r²SCAN+U predicts that CuBO2 (I-4m2) has a ρ$_{calc}$ of 5.19 g/cm³ and a formation energy with respect to competing phases of 161 meV atom⁻¹. r²SCAN+rVV10 predicts that PbSiF$_6$ (P-1) has a magnetic moment per atom of 0.00 μ_B/atom. Boltzmann equation in the hybrid HSE06 predicts that Ba2SrCoO4(O2) (P-1) (temperature: 300) has a phonon ⟨Γ/ω⟩ at room temperature (HSE06, BTE) of 8.85 %. Boltzmann equation in PET-MAD, on a structure that the potential relaxed and DFT didn't gives LaBO$_3$ (Pnma) (temperature: 300, grain: 20) a mean LTC in 20 nm grains at room temperature from Boltzmann transport calculations using a machine-learned force field of 2.06 W m⁻¹ K⁻¹. TASK predicts that BaNb$_2$O$_6$ (Amm2) has a computed bandgap of 3.09 eV. In the lab, BaNb2O6 (C2221) shows a band gap of 3.84 eV (powder, diffuse reflectance). AMSET without the carriers' screening of phonons (r²SCAN's bands fitted to HSE06's, with spin-orbit coupling) predicts that BaLaThCu$_3$Bi$_4$ (Cc) (temperature: 300, bands: hse06, carriers: holes, doping: 19) has a Seebeck coefficient calculated with AMSET at room temperature and a hole concentration of 10¹⁹ cm⁻³ of 324 μV K⁻¹, a maximum p-type power factor at room temperature from AMSET of 43.6 μW/(cm K²), a p-type PF_max (AMSET, best axis, 300 K) of 47.9 μW/(cm K²), a ratio of the maximum p-type power factor along the best axis to the worst-axis power factor at the same carrier concentration (AMSET, 300 K) of 1.2 and a p-type zT_max at room temperature for an assumed κ$_{lat}$ of 0.73. r²SCAN+rVV10 predicts that KTlCdSe$_3$ (Cc) has an incompressibility of 27 GPa. DFT (r2SCAN) gives MnIr$_2$Al$_3$ (P-3m1) a computed bandgap of 0.00 eV. r²SCAN+rVV10 gives the (100) facet of Cs$_2$NaSbF$_6$ (Fm-3m) a surface energy per unit area of 0.23 J m-2. DFT (r2SCAN) gives Mo2Al2GeSi (P4mm) a modulus of elasticity in shear of 103 GPa and a Young's modulus of elasticity of 258 GPa. HSE06 with spin-orbit coupling predicts that Mg$_2$PbBi$_2$ (P-3m1) has a spin–orbit lowering of the HSE06 gap E$_g$ of 0.66 eV. DFT (r2SCAN) gives LiZr$_3$TaN$_6$ (C2) a formation energy with respect to competing phases of 22 meV atom⁻¹.